Simulation summary

formula	space group	lab value	method	remark	volume [Å³/atom]
ordered Ba0.5Sr0.5Hg2	F-43m	-	PET-OMAD-S (machine-learned potential)	-	27.6
Ba3Sr2CaO6	P-62m	-	DFT (PBEsol)	-	17.7
La2Ce4CoSn2	Amm2	-	PET-OMat-S (machine-learned potential)	doubtful: it relaxed to a cell whose proportions differ from the given one's by over 8%	28.4
CsAsH	C2/m	-	PET-OMAD-S (machine-learned potential)	-	28.1
ScInSe2	R3m	-	MACE-MPA-0 (machine-learned potential)	-	26.0
IrRu3O8	R-3	-	DFT (r2SCAN)	-	9.6
ordered La2Y2Sn0.5Ge1.5O	Amm2	-	DFT (r2SCAN)	-	25.1
Cs2RbCrF6	Fm-3m	-	DFT (r2SCAN)	-	19.3
ordered Hf0.5Ti0.5SSe	C2/m	-	r²SCAN+D3(BJ)	-	22.2
NiGeO3	R-3	-	CHGNet 0.3.0 (machine-learned potential)	-	10.0
ordered IrIn0.2Ga0.8	P4/mmm	-	DFT (PBEsol)	-	14.3
Pt7Ni2	P-31m	-	PET-OMat-S (machine-learned potential)	-	14.7
PbAl2ZrO6	P-3m1	-	DFT (PBEsol)	-	12.1
ordered Ba0.5Sr0.5AgSn6	I4/mmm	-	DFT (PBEsol)	-	29.2
Cu2ZnSnS4	Pmn21	Cu2ZnSnS4 (I-4): volume = 20.02 Å³/atom (293 K, diffraction)	DFT (PBEsol)	-	19.4
CsCu3STe	Cm	-	DFT (PBEsol)	-	29.5
Ca2RhF8	C2/m	-	r²SCAN+D3(BJ)	-	13.3
La4AsTe3	R-3m	-	DFT (r2SCAN)	-	33.1
RbCuMnS2	I-4m2	-	DFT (PBEsol)	-	20.7
MgLaPdAg	R3m	-	DFT (PBEsol)	-	22.1
Ge2SbTeSe2	Pm	-	r²SCAN+rVV10	-	27.4
Cu2CdSiS2Se2	P1	-	PET-MAD-S 1.6+D3(BJ) (machine-learned potential)	-	20.3
Ga4N2PSb	Amm2	-	DFT (r2SCAN)	-	17.2
Ca2IrZn6	P-3m1	-	PET-OMat-S (machine-learned potential)	-	18.5
HCoO2	R-3m	HCoO2 (P63/mmc): volume = 7.77 Å³/atom (diffraction)	PET-MAD-S 1.6 (machine-learned potential)	-	7.5
SrSnF6	P312	-	DFT (r2SCAN)	-	17.0
CaMgRu2O6	P312	-	DFT (PBEsol)	not the ground state	12.0
ThCr2Si2-type TbIr2Si2	-	volume = 16.22 Å³/atom (diffraction)	PET-OMat-S (machine-learned potential)	-	16.7
ordered PbSnS0.5Te1.5	C2/m	-	vdW-DF3-opt1	-	30.7
V5InB2	Immm	-	DFT (PBEsol)	-	12.6
Sc2NiAl	P4/mmm	-	SevenNet-0 (machine-learned potential)	-	17.7
Ti7Fe5Co	Cm	-	SevenNet-0 (machine-learned potential)	-	13.5